First-principles data

compound; symmetry; case; measured; theory; remark; highest Γ-point phonon frequency [cm⁻¹]
β-quartz GeO2; P6222; -; GeO2 (rutile-type, P42/mnm): highest zone-centre phonon 873 cm⁻¹ (300 K, micro-Raman spectroscopy); GGA-PBE; without LO-TO splitting; 974
RuIr; P-6m2; -3.6% biaxial strain in the (0001) plane, other dimensions held; -; GGA-PBE; without LO-TO splitting; 242
ordered Mg0.25Zn0.75O; P3m1; uniaxial [0001] strain of +4.5%; -; GGA-PBEsol; without LO-TO splitting; 580
ordered Sn0.5Ge0.5O2; P2/c; -1.2% equibiaxial strain in (100); -; GGA-PBEsol; without LO-TO splitting; 768
HfZrCa2O6; R3m; -; -; GGA-PBE; without LO-TO splitting; 832
ordered InP0.2As0.8; I-4; +1% equibiaxial strain in (001); -; GFN1-xTB (tight binding); without LO-TO splitting; 323
Al4P2AsSb; R3m; -; -; GFN1-xTB (tight binding); without LO-TO splitting; 455
HfZrSr2O6; I4/m; -; -; MACE-MPA-0 (machine-learned potential); without LO-TO splitting; 775
ordered InTe0.5Se0.5; R3m; -; -; PBE+D3(BJ); without LO-TO splitting; 209
Al6N5P; P3m1; -; -; PET-OMat-S (machine-learned potential); without LO-TO splitting; 810
NbMnO4; Cmmm; -; -; PET-OMat-S (machine-learned potential); "not the ground state; without LO-TO splitting"; 737
LaLuTa2S8; Cm; -; -; PET-OMat-S (machine-learned potential); without LO-TO splitting; 449
gallium oxide (Ga2O3); R3m; -; Ga2O3 (β, C2/m): highest zone-centre phonon 766.7 cm⁻¹ (298 K, Ag(10), highest Raman-active mode); SevenNet-l3i5+D3(BJ) (machine-learned potential); without LO-TO splitting; 685
BiMg; P-6m2; +2% equibiaxial strain in (0001); -; PET-OMAD-S (machine-learned potential); without LO-TO splitting; 203
CuTa; Pm-3m; -; -; EAM (force field); without LO-TO splitting; 215
Al5InP6; Pmm2; -; -; GGA-PBEsol; without LO-TO splitting; 452